Simulation summary

* (100)-oriented Au surface (I4/mmm, no. 139), t_film = 8.5 Å: GGA-PBE electron work function 4.88 eV; vs measured: Au (Fm-3m): work function 5.22 eV ((100) face)
* YAg2 (I4/mmm), (100) surface, 9.1 Å film: DFT-LDA electron work function 3.79 eV
* MnCoB4 (Pmm2), (110) surface, 4.7 Å film: GGA-PBEsol (remark: doubtful) electron work function 5.20 eV
* (100)-oriented D023-Ga3Zr surface, t_film = 10.0 Å: WC electron work function 3.90 eV
* MoPAs (Cmc21), (010) surface, 11.6 Å film: DFT-LDA electron work function 4.92 eV
* (110)-oriented Al2CuIr surface (Cmme, no. 67), t_film = 4.3 Å: rev-vdW-DF2 electron work function 4.97 eV
* (010)-oriented monoclinic OTi surface, t_film = 6.1 Å: DFT-LDA electron work function 3.10 eV; vs measured: OTi (phase not stated): work function 4.7 eV (photoemission spectroscopy)
* (11-20)-oriented AlN2Nb surface (P-3m1, no. 164), t_film = 7.2 Å: r²SCAN electron work function 3.53 eV
* (010)-oriented GePdPtSi surface (Pmc21, no. 26), t_film = 6.1 Å: GGA-PBEsol electron work function 4.35 eV
* (001)-oriented rock-salt NSc surface (Fm-3m, no. 225), t_film = 13.6 Å: GGA-PBEsol electron work function 3.64 eV
* (101)-oriented CoSn2 surface (I4/mcm, no. 140), t_film = 8.2 Å: DFT-LDA electron work function 4.56 eV
* (001)-oriented CrB-type SiSr surface, t_film = 10.1 Å: GGA-PBEsol electron work function 2.40 eV
* ZrNb (P21/m), (001) surface, 5.7 Å film: GGA-PBE electron work function 3.35 eV
* (110)-oriented MoSi4W surface (Imma, no. 74), t_film = 3.9 Å: r2SCAN+SOC electron work function 4.97 eV
* (110)-oriented CCr2NNb2 surface (P4mm, no. 99), t_film = 6.4 Å: GGA-PBEsol electron work function 4.12 eV
* (110)-oriented Ir surface, t_film = 4.1 Å: optB88-vdW electron work function 5.11 eV; vs measured: work function 5.42 eV (single crystal, (110) face, recommended value from a review of measurements)